Computed values

formula  space group  system  theory  computed direct band gap [eV]  lab value
B1 barium oxide  -  [001], [110] shear strain component = +4.5%  MGGAC  2.480  unstrained BaO (NaCl type, Fm-3m): smallest direct gap 3.98 eV (single crystal, 2 K, direct gap at X point)
AlGa2N3  P3m1, no. 156  under 5 GPa pressure  HSE06  3.816  AlGa2N3 (alloy, P63mc): band gap 4.09 eV (film, photoluminescence peak)
Zn4Hg2S5Se  R3m, no. 160  +1% (0001) biaxial strain  PBEsol  0.523  -
Zn4CdMgSe2Te4  C222, no. 21  [100], [010] shear strain component = +3.6%  LDA  0.991  -